## PbPd5 (R32)
HSE06 results
lowest zone-centre optic mode frequency (negative when imaginary): 62.27 cm^-1

## CuFr5O2Te (P4/mmm), -1% biaxial strain in the (110) plane
HSE06 results
cell volume per atom: 40 A^3/atom

## AlGa2N2P (Imm2), +0.5% biaxial strain in the (100) plane
B1WC results
calculated band gap: 1.0 eV

## chromium diarsenide (P-6m2)
r2SCAN results
cell volume per atom: 17 A^3/atom

## VSi2I6 (C2/m)
PBEsol+SOC results
largest on-site spin moment: 2.586 μ_B
maximum absolute site-resolved orbital moment m_orb: 0.042 μ_B

## lanthanum mononitride (I-43m)
r2SCAN results
cell volume per atom: 28 A^3/atom
experimental value: LaN (Fm-3m): volume = 18.62 Å³/atom (diffraction)

## Al2Pd (P-62m)
r2SCAN results
cell volume per atom: 15 A^3/atom

## chalcopyrite silver indium ditelluride
r2SCAN+D3(BJ) results
remark: doubtful: it includes the strain energy of another functional's geometry
enthalpy of formation: -0.3 eV per atom
experimental value: formation enthalpy = -115.1 kJ/mol (powder, 298 K, solid-state EMF at 420-489 K)

## RuCs2Br2Cl4 (I4/mmm)
LDA results
average DOS within approximately ±0.4 eV of the Fermi level: 0.496 states/eV per atom
spin polarisation near the Fermi level: -78.14 %
largest on-site spin moment: 1.398 μ_B

## Ca3NBi (P63/mmc)
PET-MAD-S 1.6 (machine-learned potential) results
cell volume per atom: 25 A^3/atom
experimental value: Ca3NBi (Pm-3m): volume = 23.36 Å³/atom (diffraction)

## MgNbTi (Imm2)
HISS results
average DOS within approximately ±0.2 eV of the Fermi level: 0.462 states/eV per atom
Fermi-surface average of v_F: 4.437 10⁵ m/s

## Pd3TeS3Se2 (P3m1), on the lattice of Pt3TeS3Se2
vdW-DF2 results
average DOS within approximately ±0.2 eV of the Fermi level: 0.396 states/eV per atom

## CuCl3 (C2/m), -1.2% uniaxial strain along [001]
MACE-MPA-0+D3(BJ) (machine-learned potential) results
Γ-point frequency of the computational cell's topmost phonon branch: 265.2 cm^-1
E_strain: 0.097 meV atom⁻¹
uniaxial tensile stress (negative in compression): -0.129 GPa

## Ir7In (Fm-3m)
PET-OMat-S (machine-learned potential) results
enthalpy of formation: 0.0 eV per atom

## YCaS2 (P6_3/mmc)
r2SCAN results
cell volume per atom: 22 A^3/atom

## B5Bi2As2Sb (R3m)
HSE06 results
calculated E_g (direct): 1.103 eV

## Zn3Hg2Te5 (R3m)
Stillinger-Weber (force field) results
stiffness matrix element C44: 14.47 GPa
Poisson's ratio (Voigt–Reuss–Hill average): 0.338
v_L (polycrystal): 3.276 km/s
transverse wave speed c_T in a polycrystalline solid: 1.621 km/s
θ_D from elastic constants: 173.6 K

## ordered GaAs0.4Sb0.6 (R3m)
r2SCAN-L results
enthalpy of formation: -0.3 eV per atom

## RbLiS (P4/nmm)
SevenNet-0+D3(BJ) (machine-learned potential) results
cell volume per atom: 23 A^3/atom
experimental value: volume = 23.67 Å³/atom (diffraction)

## CuIn2O4 (P4/ncc), on the lattice of Bi2CuO4
r2SCAN results
⟨d_NN⟩: 2.026 Å
mean bond length between the In site and its 4 nearest neighbours: 2.147 Å

## In4Pt5Pd3 (P-1)
HSE06 results
average DOS within approximately ±0.4 eV of the Fermi level: 0.249 states/eV per atom
ΔE_mix vs. C2/m Pd2In and C2/m Pt2In: -16.89 meV atom⁻¹

## Au2RbKCs2P2 (Pm)
r2SCAN results
remark: doubtful
ε_s: 13

## Al2Mo3Nb2Ta (C2)
r2SCAN+D3(BJ)-ATM results
average DOS within approximately ±0.2 eV of the Fermi level: 0.884 states/eV per atom

## GaTl3P4 (Pm)
r2SCAN results
enthalpy of formation: 0.0 eV per atom